First-principles data

C15 ZrFe2 (Fd-3m), -1.5% uniaxial strain along [110] by optB88-vdW → N(E) within ~0.2 eV of EF 1.054 states/eV per atom, degree of spin polarisation around EF -18.38 %, maximum site-projected spin moment 1.632 μ_B [lab value: unstrained ZrFe2 (Fd-3m): ordered moment 2.11 μB (single crystal, for Fe, 4.2 K, polarized and unpolarized neutron diffraction)]
Cd₂GeZnSe₄ (Amm2), under an applied pressure of 6 GPa by PBEsol → N(E) within ~0.2 eV of EF 0.149 states/eV per atom
ZrMnAuIn (P4mm) by LDA → N(E) within ~0.2 eV of EF 0.911 states/eV per atom, mean carrier speed at the Fermi energy 2.876 10⁵ m/s, degree of spin polarisation around EF -42.48 %, maximum site-projected spin moment 2.894 μ_B
Nb₃V₂N₅ (Amm2), (100) in-plane biaxial strain of -1% by PBE → N(E) within ~0.2 eV of EF 0.135 states/eV per atom
RuRhAl₂ (P4/mmm), [110] axis strained by +2%, remaining dimensions unchanged by TPSS → N(E) within ~0.2 eV of EF 0.436 states/eV per atom, mean carrier speed at the Fermi energy 5.147 10⁵ m/s
YGa2 (P6/mmm) by WC → N(E) within ~0.2 eV of EF 0.415 states/eV per atom, mean carrier speed at the Fermi energy 6.357 10⁵ m/s
In₃SbBi₂ (P3m1) by PW91+SOC (remark: doubtful) → N(E) within ~0.2 eV of EF 0.087 states/eV per atom
In₃AuSn (Cm), fixed In₃CuSn cell by LDA → N(E) within ~0.2 eV of EF 0.349 states/eV per atom
RbKRhF6 (F-43m), +1.5% uniaxial strain along [001] by PBEsol → N(E) within ~0.2 eV of EF 0.801 states/eV per atom, degree of spin polarisation around EF -99.38 %, maximum site-projected spin moment 0.685 μ_B
AlTiCN (P4/mmm), fixed VTiCN cell by LAK → N(E) within ~0.2 eV of EF 0.043 states/eV per atom
BaCuZrO4 (I4mm), at 2 GPa by PBE (remark: doubtful) → N(E) within ~0.2 eV of EF 0.113 states/eV per atom
TaRe₂Mo₂P₅ (Amm2), under an applied pressure of 2.5 GPa by rSCAN → N(E) within ~0.2 eV of EF 0.468 states/eV per atom
VPtS₄ (P2/m) by PBE+D3(BJ) → N(E) within ~0.2 eV of EF 0.422 states/eV per atom, degree of spin polarisation around EF 75.19 %, Voigt–Reuss–Hill shear modulus 32.00 GPa, Hill Young's modulus EH 80.12 GPa, maximum site-projected spin moment 1.026 μ_B, isotropic Poisson ratio (VRH) 0.252
Sn3Ge7 (Cm) by PBE → N(E) within ~0.2 eV of EF 0.083 states/eV per atom
NbSi₂ (niobium disilicide) (P6/mmm) by PBE → N(E) within ~0.2 eV of EF 0.510 states/eV per atom, ΔE (vs. P6422 phase) 471.6 meV atom⁻¹
Au₂AgSn (P6̄m2) by WC → N(E) within ~0.2 eV of EF 0.509 states/eV per atom, mean carrier speed at the Fermi energy 7.556 10⁵ m/s